HSE gives arsenic substituting for oxygen in AcOH in F-43m (1-in-8 replacement) a calculated largest spacing between adjacent energy levels near the Fermi level of 2.463 eV, a calculated occupied-unoccupied gap of 0.448 eV, a net spin magnetisation per cell of 1 Bohr magnetons and a largest atomic spin magnetic moment of 0.346 Bohr magnetons.
N12 predicts that indium substituting for titanium in vacancy-ordered double perovskite Rb2TiBr6 (1-in-4 replacement) has a calculated largest spacing between adjacent energy levels near the Fermi level of 1.359 eV and a calculated occupied-unoccupied gap of 0.000 eV.
GGA-PBEsol predicts that β-SrAl2O4 in P63 has a calculated largest spacing between adjacent energy levels near the Fermi level of 4.094 eV and a calculated occupied-unoccupied gap of 4.094 eV. Experimentally, SrAl2O4 (P21) has an optical gap of 6.5 eV (onset of fundamental absorption in VUV spectra).
HSE gives barium substituting for hafnium in zircon-type HfSiO4 (1-in-8 replacement) a calculated largest spacing between adjacent energy levels near the Fermi level of 5.830 eV, a calculated occupied-unoccupied gap of 0.682 eV, a net spin magnetisation per cell of 2 Bohr magnetons and a largest atomic spin magnetic moment of 0.232 Bohr magnetons. When undoped HfSiO4 (amorphous) is measured, the band gap is 6.0 eV.
HSE06+D3(BJ) predicts that Ti substituting for Se (site 1 of 2) in γ-InSe in R3m (1 in 14) has a calculated largest spacing between adjacent energy levels near the Fermi level of 1.344 eV and a calculated occupied-unoccupied gap of 1.344 eV. As measured, undoped InSe (γ, R3m) has a band gap of 1.26 eV (single crystal, 300 K, direct).
HSE predicts that a neutral O interstitial in Cs2TeOF4 in Cmcm (32-atom cell) has a calculated largest spacing between adjacent energy levels near the Fermi level of 5.337 eV and a calculated occupied-unoccupied gap of 5.337 eV.
N12-SX predicts that Co substituting for Sn in Cu2ZnSnS4 in I-4 (1 in 5) has a calculated largest spacing between adjacent energy levels near the Fermi level of 1.115 eV, a calculated occupied-unoccupied gap of 0.000 eV, a net spin magnetisation per cell of 1 Bohr magnetons and a largest atomic spin magnetic moment of 2.166 Bohr magnetons.
DD-r²SCANH gives sulfur substituting for oxygen (site 1 of 4) in Sr2GeO4 in P21/c (1-in-16 replacement) a calculated largest spacing between adjacent energy levels near the Fermi level of 6.488 eV and a calculated occupied-unoccupied gap of 6.488 eV.
DFT-LDA gives phosphorus substituting for sulfur in Cs2CdS2 in Ibam (1-in-12 replacement) (remark: doubtful) a calculated largest spacing between adjacent energy levels near the Fermi level of 1.310 eV.
HSE predicts that iridium substituting for silver in monoclinic Ag2CO3 (1-in-12 replacement) has a calculated largest spacing between adjacent energy levels near the Fermi level of 1.315 eV and a calculated occupied-unoccupied gap of 1.315 eV. In experiments on undoped Ag2CO3 (monoclinic, P21/m), the band gap is 2.5 eV.
mBEEF predicts that In3Ga2P4Sb in P1 has a calculated largest spacing between adjacent energy levels near the Fermi level of 0.751 eV and a calculated occupied-unoccupied gap of 0.751 eV.
HSE predicts that ZnAg5Nb2S8 in C222 (far pair) has a calculated largest spacing between adjacent energy levels near the Fermi level of 1.296 eV, a calculated occupied-unoccupied gap of 0.789 eV, a net spin magnetisation per cell of 2 Bohr magnetons, a largest atomic spin magnetic moment of 0.293 Bohr magnetons and an E_int of the pair (< 0 for attraction) of 0.019 eV.
SCAN+rVV10 gives neutral interstitial fluorine in RbNiBr3 in P63/mmc (simulation box of 30 atoms) (remark: not the ground state) a calculated largest spacing between adjacent energy levels near the Fermi level of 1.468 eV and a calculated occupied-unoccupied gap of 0.000 eV.
DFT-LDA predicts that tellurium substituting for selenium (site 2 of 3) in La3MnGaSe7 in P63 (1-in-28 replacement) (remark: not the ground state) has a calculated largest spacing between adjacent energy levels near the Fermi level of 0.708 eV and a calculated occupied-unoccupied gap of 0.708 eV.
HSE predicts that Tl substituting for Hg in AgHg2BS4 in Pmn21 (1 in 8) has a calculated largest spacing between adjacent energy levels near the Fermi level of 0.553 eV, a calculated occupied-unoccupied gap of 0.171 eV, a net spin magnetisation per cell of 1 Bohr magnetons and a largest atomic spin magnetic moment of 0.197 Bohr magnetons.
HSE gives FeSeS in P21/c a calculated largest spacing between adjacent energy levels near the Fermi level of 2.243 eV and a calculated occupied-unoccupied gap of 2.243 eV.
GGA-PBEsol predicts that Ba2TlNbO6 in C2/m has a calculated largest spacing between adjacent energy levels near the Fermi level of 2.115 eV and a calculated occupied-unoccupied gap of 2.115 eV.
HSE predicts that antimony substituting for mercury in HgGaAlS3Se in P1 (1-in-5 replacement) (remark: doubtful) has a calculated largest spacing between adjacent energy levels near the Fermi level of 1.044 eV.
GGA-PBEsol predicts that a neutral selenium-on-tellurium antisite defect (site 5 of 6) in Zn7SeTe6 in R3m (simulation box of 42 atoms) has a calculated largest spacing between adjacent energy levels near the Fermi level of 0.714 eV and a calculated occupied-unoccupied gap of 0.714 eV.
TPSSh predicts that InAl5P3Sb3 in P3m1 has a calculated largest spacing between adjacent energy levels near the Fermi level of 0.384 eV and a calculated occupied-unoccupied gap of 0.384 eV.
HSE predicts that wurtz-stannite Cu2ZnSiS4 has a calculated largest spacing between adjacent energy levels near the Fermi level of 2.672 eV and a calculated occupied-unoccupied gap of 2.672 eV. When Cu2ZnSiS4 (Pmn21) is measured, the band gap is 3.25 eV (orthorhombic, wurtzite-derived).
optB88-vdW predicts that SrCu2O2 in I41/amd has a calculated largest spacing between adjacent energy levels near the Fermi level of 1.761 eV and a calculated occupied-unoccupied gap of 1.761 eV. In the lab, SrCu2O2 (I41/amd) shows a band gap of 3.3 eV (298 K).
HSE gives erbium substituting for lutetium (site 1 of 4) in Sr3Lu4O9 in R3 (1-in-8 replacement) (remark: doubtful) a calculated largest spacing between adjacent energy levels near the Fermi level of 5.058 eV.
GGA-PBEsol gives Zn substituting for Ag in RbK2Ag3Sb2 in R-3m (1 in 12) a calculated largest spacing between adjacent energy levels near the Fermi level of 1.049 eV and a calculated occupied-unoccupied gap of 0.000 eV.